Q: What does PBEsol0 give for Ag2HgSnS2Se2 in Fmm2 (+2.4% (001) biaxial strain, out-of-plane dimension fixed)?
A: The calculated band gap is 1.1 eV.

Task: estimate the LMBJ result for ordered Cd0.2Zn0.8Se in R3m (-1.5% isotropic strain within the (0001) plane).
Answer: calculated band gap 2.2 eV
In experiments on Cd0.2Zn0.8Se (alloy, zincblende, F-43m), the band gap is 2.37 eV (film, 300 K, spectroscopic ellipsometry).

Task: estimate the SOGGA11-X result for ZnPbSn2P3Sb in P1 (-1% isotropic strain within the (100) plane).
Answer: calculated band gap 1.9 eV

Task: estimate the TASK result for AgZn2BO4 in I-42m.
Answer: calculated band gap 1.6 eV

Task: estimate the DD-r²SCANH result for Au2S in Pn-3m (-0.8% uniaxial strain along [111]).
Answer: calculated band gap 3.2 eV

Task: estimate the r²SCAN+rVV10 result for SrCd4 in I4/mmm.
Answer: calculated band gap 0.0 eV

Q: What does LAK give for monoclinic ZnMoO4?
A: The calculated band gap is 2.6 eV.
As measured, ZnMoO4 (P2/c) has an optical gap of 3.17 eV (at an unstated temperature, by optical absorption, on a powder of microcrystals).

Q: What does DFT-LDA give for LuNi2B2C in I4/mmm (+1% uniaxial strain parallel to [001])?
A: The calculated band gap is 0.0 eV.
In the lab, unstrained LuNi2B2C (I4/mmm) shows a band gap of 0 eV (a metal, no gap).

Q: What does DD-RSH-CAM give for ordered Mg0.8Zn0.2O in I4/m?
A: The calculated band gap is 7.1 eV.

Task: estimate the DD-r²SCANH result for Na2TaBiO6 in R3 (+0.8% isotropic strain within the (10-10) plane).
Answer: calculated band gap 3.2 eV

Task: estimate the GGA-PBEsol result for La3Ge in Pm-3m.
Answer: calculated band gap 0.0 eV

Task: estimate the HSE06 hybrid DFT result for MoSi2-type OsAl2.
Answer: calculated band gap 1.0 eV